ωB97X gives the barium lanthanum tantalum oxide Ba2LaTaO6 (#148) (+2.4% uniaxial deformation along [1-100], cell otherwise fixed) a theoretical lowest direct band-gap energy E_dir of 10.23 eV.

optB86b-vdW predicts that the mercury beryllium sulfide Hg2Be3S5 (#160) has a theoretical lowest direct band-gap energy E_dir of 0.847 eV.

HSE06 hybrid DFT gives Al4P3As (P3m1) a theoretical lowest direct band-gap energy E_dir of 2.802 eV.

DD-r2SCANH predicts that ZnIn2Te4 (I-4) has a theoretical lowest direct band-gap energy E_dir of 1.916 eV. Experimentally, it has a smallest direct gap of 1.87 eV (reflectivity).

HSE12 gives anti-K2NiF4-type Ca4Bi2O a theoretical lowest direct band-gap energy E_dir of 2.039 eV.

HISS+SOC predicts that BaHOBr (P63mc) has a theoretical lowest direct band-gap energy E_dir of 6.247 eV.

DD-PBE0 gives BaTa2As2O11 (R-3m) a theoretical lowest direct band-gap energy E_dir of 5.498 eV.

sX-LDA gives GeSi2 (I41/amd) (-1% uniaxial strain along [100]) a theoretical lowest direct band-gap energy E_dir of 0.699 eV.

HSEsol predicts that Hg2ZnSe2Te (#119) has a theoretical lowest direct band-gap energy E_dir of 0.180 eV.

HISS predicts that Ba2Cd2O2SeTe (#156) has a theoretical lowest direct band-gap energy E_dir of 2.038 eV.

HSE06 hybrid DFT predicts that Sc2SSe2 (Immm) (+1.5% biaxial strain in the (001) plane) has a theoretical lowest direct band-gap energy E_dir of 2.064 eV.

PBE0 gives Mg2Zn3S2Se3 (#160) a theoretical lowest direct band-gap energy E_dir of 3.410 eV.

mBJ gives stannite Cu2HgSiTe4 (I-42m) (+1.6% uniaxial strain along [100]) a theoretical lowest direct band-gap energy E_dir of 0.455 eV.

HSE06 hybrid DFT predicts that In2Al2P3As (R3m) (+2% uniaxial strain along [0001], other dimensions held) has a theoretical lowest direct band-gap energy E_dir of 1.540 eV.

HSE06 hybrid DFT gives the lithium barium silver phosphide LiBa2AgP2 (#187) a theoretical lowest direct band-gap energy E_dir of 1.368 eV.

DFT (PBEsol) predicts that ZnPb2Br5Cl (Cm) has a theoretical lowest direct band-gap energy E_dir of 2.995 eV.

DD-r2SCANH+SOC gives the magnesium cadmium mercury selenide MgCdHg2Se4 (#6) (fixed MgCdHg2S4 cell) (remark: doubtful: a control may not isolate what it is meant to, or may not be quite as described) a theoretical lowest direct band-gap energy E_dir of 1.695 eV.

HSE06 hybrid DFT predicts that the strontium tin telluride SrSn2Te3 (#164) has a theoretical lowest direct band-gap energy E_dir of 1.056 eV, a hole conductivity effective mass (directional harmonic mean) of 0.188 m_0, an isotropic shear modulus μ (Hill approximation) of 25.13 GPa, a Hill-averaged Young's modulus of 62.43 GPa, an elastic tensor component C11 of 71.14 GPa and an elastic tensor component C12 of 17.97 GPa.

DFT-LDA predicts that gallium nitride (shear strain of +1.5% between the [0001] and [1-100] directions) has a theoretical lowest direct band-gap energy E_dir of 2.016 eV. In experiments on unstrained GaN (P63mc), the band gap is 3.42 eV (direct).

DFT-LDA predicts that K2LiSb (R3m) has a theoretical lowest direct band-gap energy E_dir of 0.873 eV.

HSE06 hybrid DFT predicts that the tin titanium oxide Sn2TiO4 (#135) has a theoretical lowest direct band-gap energy E_dir of 2.094 eV. Experiment gives it a band gap of 1.5 eV (powder, surface photovoltage spectroscopy).

vdW-DF-cx predicts that Cd2Ge2AsP3 (C2) has a theoretical lowest direct band-gap energy E_dir of 0.362 eV.

GW (G0W0@PBE) gives GaBNP (#156) a theoretical lowest direct band-gap energy E_dir of 1.523 eV.

HSE06 hybrid DFT gives CdSiN2 (I-42d) a theoretical lowest direct band-gap energy E_dir of 3.512 eV.

HSE06 hybrid DFT gives CuSbTe (C2/c) (on the lattice of AuSbTe) a theoretical lowest direct band-gap energy E_dir of 0.748 eV.

HSE06 hybrid DFT predicts that Ca5TeSe4 (#71) has a theoretical lowest direct band-gap energy E_dir of 2.783 eV.

HSE03 predicts that Al5AsSb4 (#160) (-0.8% (0001) biaxial strain) has a theoretical lowest direct band-gap energy E_dir of 0.947 eV.

DFT (PBEsol) gives the scandium indium aluminum nitride ScInAl2N4 (#115) (+0.8% (001) biaxial strain) a theoretical lowest direct band-gap energy E_dir of 2.071 eV.

mBJ gives the yttrium scandium indium nitride Y2ScInN4 (#65) (-1% axial strain in the [010] direction) a theoretical lowest direct band-gap energy E_dir of 1.831 eV.

DFT (PBEsol) gives the cesium rubidium calcium antimonide CsRbCa2Sb2 (#99) a theoretical lowest direct band-gap energy E_dir of 1.603 eV.

HSE06 hybrid DFT gives CaC2N2Se2 (#15) (+2.4% axial strain in the [010] direction) a theoretical lowest direct band-gap energy E_dir of 4.158 eV.

HSE12 gives Ge3Si5 (I-42m) a theoretical lowest direct band-gap energy E_dir of 1.379 eV.